Calculated properties

trigonal Se (P3221) by r2SCAN meta-GGA => elastic tensor component C$_{33}$ 81.06 GPa, elastic tensor component C$_{44}$ 14.21 GPa, isotropic Poisson ratio (VRH) 0.270, longitudinal sound speed in the polycrystalline material 2.333 km s⁻¹, transverse sound velocity v$_{t}$ of the polycrystalline aggregate 1.309 km s⁻¹, elastic Debye temperature θ$_{D}$ 141.1 K [experimental value: C33 = 74.1 GPa, C44 = 18.3 GPa (single crystal), Poisson's ratio = 0.27 (trigonal, isotropic value calculated from elastic data), longitudinal speed of sound = 3350 m/s (293 K), Debye temperature = 151.7 K (hexagonal, calorimetric, low-temperature limit, below 4 K); Se (amorphous): transverse speed of sound = 0.96 km/s (290 K)]
In1 Te1 Th1 (P4/nmm, #129), on the lattice of ThBiTe by r2SCAN meta-GGA => elastic tensor component C$_{33}$ 83.49 GPa, elastic tensor component C$_{44}$ 32.95 GPa, isotropic Poisson ratio (VRH) 0.252, longitudinal sound speed in the polycrystalline material 3.366 km s⁻¹, transverse sound velocity v$_{t}$ of the polycrystalline aggregate 1.937 km s⁻¹, elastic Debye temperature θ$_{D}$ 202.7 K